Formula & Symmetry & Theory & Calculated band gap [eV] & lab value \\
\hline
Tl3BS4 & C2 & r2SCAN+rVV10 & 1.63 & - \\
Pt2PdGe & C2/m & HSE06 & 0.00 & - \\
BaCd2P2 & P-3m1 & HSE06 & 1.54 & band gap = 1.46 eV (powder, photoluminescence) \\
strontium arsenide & P-3m1 & r2SCAN+rVV10 & 0.98 & - \\
Sr2CuPdO4 & P4/mmm & HSE06 & 1.78 & - \\
Rb2GaTe3O12 & R-3m & HSE06 & 0.09 & - \\
CsLiHg2Cl6 & R-3 & HSE06 & 3.90 & - \\
In2BiSe & I4_1/amd & HSE06 & 0.00 & - \\